- GaAgCs2Cl6 in P4/mmm, pressure: 3 GPa: PBEsol cell volume per atom 24.5 Å³ per atom
- GaInPSb in R3m: PBE+D3(BJ) cell volume per atom 27.5 Å³ per atom
- Al2SeS in Pmn21, at 2 GPa: PBE cell volume per atom 23.9 Å³ per atom
- β-indium monoselenide: LDA computed VBM–CBM gap 0.30 eV [experiment: band gap = 1.34 eV (as the energy of the lowest free exciton, at 17 K, by optical absorption, on a single crystal)]
- PdNi in Pm-3m: MACE-MPA-0 (machine-learned potential) formation enthalpy 0.08 eV/atom
- ReWS2Se2 in P-6m2: PBE+D3(BJ) total magnetic moment per atom 0.06 μ_B/atom
- CoCuAl2 in P4/mmm, at 5 GPa: SCAN electronic density of states near the Fermi level (within about 0.2 eV) 0.271 states/eV per atom, Fermi velocity averaged over the Fermi surface 7.529 10⁵ m/s, spin polarization near the Fermi level 7.21 %, largest local spin magnetic moment μ_spin 0.689 μB
- Co6Cu in R-3m: MEAM (force field) cell volume per atom 11.2 Å³ per atom
- NaCl-type potassium bromide: PBEsol ρ 2.842 g cm⁻³, ⟨dNN⟩ 3.264 angstrom, lattice constant a 6.528 angstrom, mean bond length between the K site and its 6 nearest neighbours 3.264 angstrom [experiment: density = 2.7 g/cm³ (298 K), a = 6.59 Å (298 K)]
- Al2In6N7P in Cm: PET-OMat-S (machine-learned potential) modulus of rigidity (Hill average) 47.77 GPa, polycrystalline Young's modulus (Hill) 125.8 GPa
- PbSiC2 in P-3m1: rev-vdW-DF2 cell volume per atom 14.5 Å³ per atom
- GeSi4C5 in P3m1: HSE06@PBE computed minimum direct energy gap 4.093 eV
- tantala in Pbam: SevenNet-l3i5+D3(BJ) (machine-learned potential) formation enthalpy -2.72 eV/atom [experiment: Ta2O5 (phase not stated): formation enthalpy = -2090 kJ/mol (298 K)]
- Cs in P63/mmc: PBE+D3(BJ) cell volume per atom 116.8 Å³ per atom [experiment: Cs (Im-3m): volume = 110.45 Å³/atom (5 K, diffraction)]
- GaAl7P8 in Pm, +2% uniaxial strain along [010], other dimensions held: HSE06 computed VBM–CBM gap 2.38 eV
- Sn4CuAu2Co in P2/m: r2SCAN shortest Co nearest-neighbour distance 2.607 angstrom, distance from cobalt to the furthest atom in its first coordination sphere 2.652 angstrom